Simulation summary

## Ta3MoN2 [P3m1, trigonal]
PET-OMat-S (machine-learned potential) results
GH: 65.43 GPa
E_VRH: 180.6 GPa
elastic stiffness constant C11: 355.0 GPa
elastic stiffness constant C12: 164.4 GPa
elastic stiffness constant C13: 205.1 GPa
elastic stiffness constant C33: 417.2 GPa

## ordered Ge0.25Si0.75 [R3m, rhombohedral], +1.6% (0001) biaxial strain
DFT-PBEsol results
atomic volume: 21.1 Å3/atom

## YAgTe2 [P-421m, tetragonal]
DFT-HSE06 results
calculated bandgap: 1.49 eV

## rock-salt sodium chloride [Fm-3m, cubic], +2.4% (110) biaxial strain
DD-RSH-CAM results
calculated bandgap: 8.56 eV
experiment: unstrained NaCl (Fm-3m): band gap = 8.5 eV

## La2NbVO8 [I-4m2, tetragonal]
DFT-PBEsol results
E_form: -3.15 eV atom⁻¹

## alpha-SnS [Pnma], +2% uniaxial strain along [001], other dimensions held
optPBE-vdW results
calculated bandgap: 1.16 eV
experiment: unstrained SnS (orthorhombic layered, Pnma): band gap = 1.15 eV (80 K, optical absorption)

## Be2F3I [Cm, monoclinic]
HSE06+D3 results
calculated bandgap: 6.08 eV

## NiAu2In [P4/mmm, tetragonal]
DFT-PBEsol results
E_form: -0.01 eV atom⁻¹